Simulation summary

We ran optB88-vdW on PbSnCs2I6 (P4/mmm) and found that its atomic volume is 51.3 A^3/atom.

Experimentally, SrI2 (Pnma) has a volume of 42.38 Å³/atom (diffraction). When strontium iodide (Pnma) is calculated with DFT (PBE), the atomic volume is 44.9 A^3/atom.